the Ba-Ni-Cd compound Ba2NiCd (R3m, #160) was studied in PET-OMat-S (machine-learned potential), where its elastic constant C11 equals 29.78 GPa, its elastic constant C12 equals 20.97 GPa, its elastic constant C13 equals 6.56 GPa, its elastic constant C33 equals 15.85 GPa and its elastic constant C44 equals -1.27 GPa. the Mo-Al compound MoAl4 (I4/m, #87) was studied in SOGGA (remark: doubtful: the cell is unstable against strain in DFT), where its elastic constant C11 equals 132.7 GPa, its elastic constant C12 equals 169.8 GPa, its elastic constant C13 equals 95.91 GPa, its elastic constant C33 equals 206.6 GPa and its elastic constant C44 equals 57.13 GPa. iron aluminum germanide (Fe2AlGe) (P4/mmm, #123) was studied in GGA-PBEsol, where its elastic constant C11 equals 379.2 GPa, its elastic constant C12 equals 106.1 GPa, its elastic constant C13 equals 151.6 GPa, its elastic constant C33 equals 339.3 GPa, its elastic constant C44 equals 133.6 GPa and its ν (Hill average) equals 0.269. Within LDA, the V-Rh compound VRh (Pm-3m, #221) (remark: doubtful: the cell is unstable against strain in DFT) is found to have an elastic constant C11 of 123.2 GPa, an elastic constant C12 of 307.2 GPa and an elastic constant C44 of 97.02 GPa. Within LDA, Na2ScGaS4 (I-4) is found to have an elastic constant C11 of 71.34 GPa, an elastic constant C12 of 34.18 GPa, an elastic constant C13 of 32.35 GPa, an elastic constant C33 of 23.63 GPa and an elastic constant C44 of 12.23 GPa. manganese gold fluoride (MnAuF6) (R-3, #148) was studied in CHGNet 0.3.0 (machine-learned potential), where its elastic constant C11 equals 8.04 GPa, its elastic constant C12 equals -8.47 GPa, its elastic constant C13 equals 7.32 GPa, its elastic constant C33 equals 46.28 GPa and its elastic constant C44 equals 7.05 GPa. Within GGA-PBEsol, potassium lead iridium hydride (KPbIrH6) (F-43m, #216) is found to have an elastic constant C11 of 63.29 GPa, an elastic constant C12 of 27.41 GPa and an elastic constant C44 of -4.50 GPa. Within PET-OMAD-S+D3(BJ) (machine-learned potential), bismuth thallium selenide (BiTlSe3) (R3m, #160) is found to have an elastic constant C11 of 72.44 GPa, an elastic constant C12 of 47.43 GPa, an elastic constant C13 of 42.91 GPa, an elastic constant C33 of 71.47 GPa and an elastic constant C44 of -0.85 GPa. Within MACE-MPA-0 (machine-learned potential), Cd4SnSb (P4/mmm) (remark: doubtful: the cell is unstable against strain in DFT) is found to have an elastic constant C11 of 43.27 GPa, an elastic constant C12 of 25.17 GPa, an elastic constant C13 of 32.25 GPa, an elastic constant C33 of 42.50 GPa and an elastic constant C44 of -3.77 GPa. Within GGA-PBEsol, wurtzite InN (P63mc) is found to have an elastic constant C11 of 216.1 GPa, an elastic constant C12 of 107.7 GPa, an elastic constant C13 of 88.98 GPa, an elastic constant C33 of 223.2 GPa and an elastic constant C44 of 48.32 GPa. When it is measured, the C12 is 104 GPa (wurtzite, 300 K). When InN (P63mc) is measured, the C11 is 225 GPa (film, grazing-incidence inelastic x-ray scattering), the C13 is 108 GPa (film, grazing-incidence inelastic x-ray scattering), the C33 is 265 GPa (film, grazing-incidence inelastic x-ray scattering) and the C44 is 55 GPa (film, grazing-incidence inelastic x-ray scattering). Within MACE-MPA-0 (machine-learned potential), lead niobium oxide (Pb3Nb2O8) (R-3m, #166) (remark: doubtful: the cell is unstable against strain in DFT) is found to have an elastic constant C11 of 87.88 GPa, an elastic constant C12 of 61.65 GPa, an elastic constant C13 of 70.82 GPa, an elastic constant C33 of 179.5 GPa and an elastic constant C44 of -3.36 GPa. Within LDA, lithium silver sulfide (LiAgS) (F-43m, #216) (remark: doubtful: the cell is unstable against strain in DFT) is found to have an elastic constant C11 of 66.30 GPa, an elastic constant C12 of 74.65 GPa and an elastic constant C44 of 6.85 GPa. the Rh-Cu-Al compound Rh2CuAl3 (P-3m1, #164) was studied in PET-OMat-S (machine-learned potential), where its elastic constant C11 equals 260.3 GPa, its elastic constant C12 equals 128.3 GPa, its elastic constant C13 equals 99.22 GPa, its elastic constant C33 equals 285.1 GPa and its elastic constant C44 equals 28.58 GPa. Within GGA-PBEsol, aluminum germanide (Al3Ge) (Fm-3m, #225) (remark: doubtful: the cell is unstable against strain in DFT) is found to have an elastic constant C11 of 47.94 GPa, an elastic constant C12 of 84.42 GPa and an elastic constant C44 of 28.76 GPa. thallium tantalum fluoride (TlTaF6) (Fm-3m, #225) was studied in SevenNet-l3i5 (machine-learned potential), where its elastic constant C11 equals 30.58 GPa, its elastic constant C12 equals 7.13 GPa and its elastic constant C44 equals 0.06 GPa. Within GGA-PBEsol, Pt2AgSn (Fm-3m) (remark: doubtful: the cell is unstable against strain in DFT) is found to have an elastic constant C11 of 162.4 GPa, an elastic constant C12 of 193.2 GPa and an elastic constant C44 of 67.03 GPa.